Calculated properties

hexagonal Sc2S [P63mc] / DFT (LDA) / V/N 19.4 Å³ per atom
rhombohedral ordered Sn2.5Si1.5C [R3m] / HSE03 / V/N 20.3 Å³ per atom
tetragonal SrCu2O2 [I41/amd], biaxially strained by +1.5% in the (001) plane / PET-OMAD-S (machine-learned potential) / V/N 14.5 Å³ per atom
Mg2Cd4SeTe5 [P3m1] / r2SCAN-L / V/N 33.5 Å³ per atom
A15 trichromium silicide, biaxially strained by -1.2% in the (110) plane / DFT-r2SCAN / V/N 11.1 Å³ per atom [experiment: unstrained Cr3Si (Pm-3n): volume = 11.81 Å³/atom (diffraction)]
trigonal Hf4TiS6Se4 [P3m1], +0.5% uniaxial strain parallel to [1-100] / r2SCAN+D3(BJ) / V/N 22.9 Å³ per atom
InTe [R3m], -3% biaxial strain in the (0001) plane / PET-MAD-S 1.6+D3(BJ) (machine-learned potential) / V/N 33.8 Å³ per atom [experiment: unstrained InTe (Fm-3m): volume = 29.22 Å³/atom (diffraction)]
rhombohedral Ca2AuO2Br [R-3m] / DFT-HSE06 / V/N 20.0 Å³ per atom
Hg2Cd3S4Se [R3m], +2% biaxial strain in the (0001) plane / PET-OMat-S (machine-learned potential) / V/N 27.9 Å³ per atom
tetragonal Ta2VPt [P4/mmm] / OFR2 / V/N 15.9 Å³ per atom
monoclinic AlGaTe3 [Cc] / DFT (LDA) / V/N 30.3 Å³ per atom
trigonal BeCd2Te3 [P3m1] / DFT-PBEsol / V/N 30.0 Å³ per atom
hexagonal strontium monotelluride (SrTe) [P63/mmc] / PET-MAD-S 1.6 (machine-learned potential) / V/N 38.0 Å³ per atom
rhombohedral magnesium silicon nitride (MgSiN2) [R3m] / PET-OMat-S (machine-learned potential) / V/N 11.1 Å³ per atom
rhombohedral In3B2P4Sb [R3m] / DFT-PBEsol / V/N 19.3 Å³ per atom
cooperite (platinous sulfide) / DFT-PBEsol / V/N 18.3 Å³ per atom [experiment: volume = 18.36 Å³/atom (diffraction)]
Ca2BiBr [R-3m] / r2SCAN+SOC / V/N 32.9 Å³ per atom
orthorhombic AlBN2 [Pmn21], biaxially strained by -1% in the (001) plane / DFT-r2SCAN / V/N 7.9 Å³ per atom
rhombohedral Zr2PdN [R3m] / OFR2 / V/N 15.4 Å³ per atom
orthorhombic ordered Ge0.5Si2.5C [Pmm2], +2.4% uniaxial strain parallel to [100] / r2SCAN+SOC / V/N 15.1 Å³ per atom
wurtzite CdSe [P63mc], +1% uniaxial strain along [1-100] / MACE-MPA-0+D3(BJ) (machine-learned potential) / V/N 29.0 Å³ per atom [experiment: unstrained CdSe (P63mc): volume = 28.05 Å³/atom (diffraction)]
LaMn2O6 [P-31m] / DFT-HSE06 / V/N 12.1 Å³ per atom
Ba4S3Te [Pmmm] / rev-vdW-DF2 / V/N 36.0 Å³ per atom
tetragonal Hf2SiGeO8 [I-4m2] / DFT (LDA) / V/N 10.9 Å³ per atom